r²SCAN run on IrO2 (P4_2/mnm) finished: unit-cell edge length a = 4.487 Å, c-axis length = 3.162 Å; vs expt.: a = 4.49, c = 3.14 Å (rutile)
r²SCAN run on InGa3PAs3 (R3m), Cd substituting for In, 1 in 4 finished: unit-cell edge length a = 4.020 Å, c-axis length = 40.09 Å, average distance from the dopant site to its 4 nearest neighbors = 2.561 Å, relative variation of the volume per atom = -0.507 %
HSE06 run on CsHO (Cmc21) finished: unit-cell edge length a = 4.402 Å, b = 11.70 Å, c-axis length = 4.511 Å, D_calc = 4.287 g/cm³, average nearest-neighbor distance ⟨d_NN⟩ = 1.653 Å, Cs–neighbour distance averaged over the 11 closest atoms = 3.201 Å
r²SCAN+rVV10 run on NbWSe2Te2 (Cm) finished: unit-cell edge length a = 27.81 Å, b = 3.491 Å, c-axis length = 6.040 Å, conventional-cell β = 101.6 deg
GGA-PBEsol run on USb2 (P4/nmm), Bi substituting for Sb (8-fold site), 1 in 16 finished: unit-cell edge length a = 4.267 Å, c-axis length = 8.524 Å, average distance from the dopant site to its 8 nearest neighbors = 3.142 Å, relative variation of the volume per atom = 0.790 %
r²SCAN+D3(BJ) run on SbAsTe3 (C2/m), S-on-Sb substitution (S_Sb), site fraction 1/6 finished: unit-cell edge length a = 14.44 Å, b = 4.154 Å, c-axis length = 10.36 Å, average distance from the dopant site to its 6 nearest neighbors = 3.132 Å, relative variation of the volume per atom = -1.704 %
GGA-PBEsol run on Pb2SnSe3 (P2/m), S-on-Se substitution (S_Se) (site 3 of 4), site fraction 1/12 finished: unit-cell edge length a = 6.066 Å, b = 6.021 Å, c-axis length = 9.586 Å, average distance from the dopant site to its 6 nearest neighbors = 2.986 Å, relative variation of the volume per atom = -0.272 %
GGA-PBEsol run on Mn12Co12WGe11 (P-62m) finished: unit-cell edge length a = 6.976 Å, c-axis length = 10.01 Å
r²SCAN run on Cu2C3S3 (P-1), Bi substituting for Cu (site 1 of 3), 25% Bi finished: unit-cell edge length a = 3.771 Å, b = 9.506 Å, c-axis length = 8.463 Å, average distance from the dopant site to its 4 nearest neighbors = 2.816 Å, relative variation of the volume per atom = 4.899 %
HSE06 run on delafossite CuGaO2, Al-on-Ga substitution (Al_Ga), with 14.3% aluminum finished: unit-cell edge length a = 2.966 Å, c-axis length = 17.14 Å, average distance from the dopant site to its 6 nearest neighbors = 1.926 Å, relative variation of the volume per atom = -1.374 %
r²SCAN run on Ga4AlAs5 (I-4), Be substituting for Al, 1 in 4 finished: unit-cell edge length a = 8.921 Å, c-axis length = 5.637 Å, average distance from the dopant site to its 4 nearest neighbors = 2.286 Å, relative variation of the volume per atom = -1.438 %
GGA-PBEsol run on ZrWCoSi2 (I-4m2) finished: unit-cell edge length a = 3.731 Å, c-axis length = 10.72 Å, D_calc = 8.683 g/cm³, average nearest-neighbor distance ⟨d_NN⟩ = 2.461 Å, shortest interatomic distance = 2.301 Å
GGA-PBEsol run on BaTiO3 (Amm2) finished: unit-cell edge length a = 3.954 Å, b = 5.655 Å, c-axis length = 5.672 Å; vs expt.: a = 3.99, b = 5.669, c = 5.682 Å (diffraction, on the paper's own axes)
r²SCAN run on Si8C7Ge (Amm2) finished: unit-cell edge length a = 6.385 Å, b = 6.373 Å, c-axis length = 8.983 Å
r²SCAN run on IrGe4 (P3_121), Mo-on-Ir substitution (Mo_Ir), site fraction 1/6 finished: unit-cell edge length a = 6.253 Å, c-axis length = 7.883 Å, average distance from the dopant site to its 8 nearest neighbors = 2.584 Å, relative variation of the volume per atom = 1.217 %
r²SCAN run on CdPtRh2O6 (Cmmm), F-on-O substitution (F_O) (2-fold site), site fraction 1/24 finished: unit-cell edge length a = 7.177 Å, b = 10.29 Å, c-axis length = 3.105 Å, average distance from the dopant site to its 2 nearest neighbors = 2.076 Å, relative variation of the volume per atom = 0.410 %
HSE06 run on Ta2O5 (Cmmm), Bi substituting for Ta, 25% Bi finished: unit-cell edge length a = 3.886 Å, b = 13.20 Å, c-axis length = 3.874 Å, average distance from the dopant site to its 6 nearest neighbors = 2.058 Å, relative variation of the volume per atom = 3.367 %
r²SCAN run on BaLaAgS3 (Cmcm), Bi-on-S substitution (Bi_S) (5-fold site), site fraction 1/18 finished: unit-cell edge length a = 4.285 Å, b = 13.86 Å, c-axis length = 10.86 Å, d_avg (doped site to nearest atom) = 2.817 Å, relative variation of the volume per atom = 1.694 %
r²SCAN run on ordered Cd0.75Hg0.25Se0.5Te0.5 (Amm2), As-on-Te substitution (As_Te), site fraction 1/8 finished: unit-cell edge length a = 4.438 Å, b = 8.956 Å, c-axis length = 12.71 Å, average distance from the dopant site to its 4 nearest neighbors = 2.595 Å, relative variation of the volume per atom = -1.523 %
r²SCAN run on Ti2ZnN MAX phase, Si-on-Zn substitution (Si_Zn), site fraction 1/8 finished: unit-cell edge length a = 3.000 Å, c-axis length = 13.23 Å, average distance from the dopant site to its 12 nearest neighbors = 2.873 Å, relative variation of the volume per atom = -0.853 %
HSE06 run on Mg3Cd3S2Se4 (P3m1) finished: unit-cell edge length a = 4.227 Å, c-axis length = 20.52 Å
r²SCAN run on CaSnO3 (R-3), Nb-on-Sn substitution (Nb_Sn), site fraction 1/8 finished: unit-cell edge length a = 5.515 Å, c-axis length = 15.22 Å, average distance from the dopant site to its 6 nearest neighbors = 2.069 Å, relative variation of the volume per atom = -0.018 %
r²SCAN run on Na4GeO4 (P-1), S-on-O substitution (S_O) (site 2 of 4), site fraction 1/16 finished: unit-cell edge length a = 5.664 Å, b = 5.811 Å, c-axis length = 8.735 Å, d_avg (doped site to nearest atom) = 2.200 Å, relative variation of the volume per atom = 4.239 %
GGA-PBEsol run on SrPd (C2/m) finished: unit-cell edge length a = 7.721 Å, b = 4.458 Å, c-axis length = 7.986 Å, D_calc = 4.948 g/cm³, average nearest-neighbor distance ⟨d_NN⟩ = 2.877 Å, Pd–neighbour distance averaged over the 3 closest atoms = 2.574 Å
HSE06 run on Rb2InBiI6 (R3) finished: unit-cell edge length a = 8.849 Å, c-axis length = 22.12 Å
r²SCAN run on NaSr2TlCl6 (R3), Sc substituting for Sr (site 2 of 2), 1 in 8 finished: unit-cell edge length a = 7.397 Å, c-axis length = 19.54 Å, average distance from the dopant site to its 6 nearest neighbors = 2.642 Å, relative variation of the volume per atom = -2.446 %
r²SCAN run on WNiP (P31m), C-on-P substitution (C_P) (3-fold site), site fraction 1/9 finished: unit-cell edge length a = 5.733 Å, c-axis length = 3.784 Å, average distance from the dopant site to its 3 nearest neighbors = 2.028 Å, relative variation of the volume per atom = -1.730 %
r²SCAN run on Fe3O4 (I4_1/amd), Bi-on-Fe substitution (Bi_Fe) (4-fold site), site fraction 1/12 finished: unit-cell edge length a = 6.069 Å, c-axis length = 8.561 Å, average distance from the dopant site to its 4 nearest neighbors = 2.179 Å, relative variation of the volume per atom = 4.500 %
r²SCAN run on ordered In0.25Ga0.75P0.75Sb0.25 (Pm) finished: unit-cell edge length a = 7.030 Å, b = 4.060 Å, c-axis length = 7.051 Å
r²SCAN run on Au2Cu4Sn3Bi3 (P3m1), Pt substituting for Au (next to 6 Bi and 2 Cu), 1 in 6 finished: unit-cell edge length a = 4.336 Å, c-axis length = 15.70 Å, average distance from the dopant site to its 8 nearest neighbors = 2.813 Å, relative variation of the volume per atom = -0.682 %
r²SCAN+D3(BJ) run on β-GaS (P6_3/mmc), Pb-on-Ga substitution (Pb_Ga), with 6.25% lead finished: unit-cell edge length a = 3.614 Å, c-axis length = 15.63 Å, average distance from the dopant site to its 4 nearest neighbors = 2.652 Å, relative variation of the volume per atom = 2.728 %
r²SCAN run on VPt12Pd3 (P4/mmm), Au-on-Pt substitution (Au_Pt) (site 3 of 5), with 4.17% gold finished: unit-cell edge length a = 3.920 Å, c-axis length = 15.72 Å, average distance from the dopant site to its 12 nearest neighbors = 2.814 Å, relative variation of the volume per atom = 0.539 %